| compound | symmetry | system | theory | result | observed |
|---|---|---|---|---|---|
| ordered Ge0.5Sn0.5 | Fm-3m | - | DFT-r2SCAN | crystallographic density Dx 6.733 g/cc; average distance from each atom to its closest neighbor 2.868 Å; a-axis length 5.736 Å; average of the 6 shortest interatomic distances from the Sn site 2.868 Å | - |
| Ba2YTaO6 | Fm-3m | +1% uniaxial strain along [110] | DFT-PBE | crystallographic density Dx 6.869 g/cc; average distance from each atom to its closest neighbor 2.232 Å; minimum first-shell distance around O 2.008 Å; largest O–ligand distance in the first coordination shell 2.254 Å; mean strain normal to the load axis -0.271 % | - |
| AgSbO2 | Pmc21 | - | DFT-PBE | crystallographic density Dx 7.007 g/cc; average distance from each atom to its closest neighbor 2.183 Å; a-axis length 4.373 Å; unit-cell parameter b 5.539 Å; length of lattice vector c 5.120 Å; average of the 4 shortest interatomic distances from the Sb site 2.119 Å | - |
| rock-salt HfN | - | - | DFT-PBE | crystallographic density Dx 13.64 g/cc; average distance from each atom to its closest neighbor 2.271 Å; a-axis length 4.543 Å; average of the 6 shortest interatomic distances from the Hf site 2.271 Å | density = 14 g/cm³ (theoretical density), a = 4.527 Å (powder X-ray diffraction) |